Simulation summary

triiron aluminide (Fe3Al) (I4/mmm, #139), ferromagnetic order
functional: PBEsol
formation energy from the elements: -0.19 eV/atom
observed: Fe3Al (Fm-3m): formation enthalpy -78 kJ/mol (assessed experimental data)

AgLiB2S4 (I-4, #82)
functional: PET-MAD-S 1.6 (machine-learned potential)
formation energy from the elements: -0.65 eV/atom

AlPdNi2 (P4/mmm, #123)
functional: SevenNet-0 (machine-learned potential)
formation energy from the elements: -0.48 eV/atom

Nb2Mg2SrO8 (R3m, #160)
functional: HSE06
formation energy from the elements: -2.68 eV/atom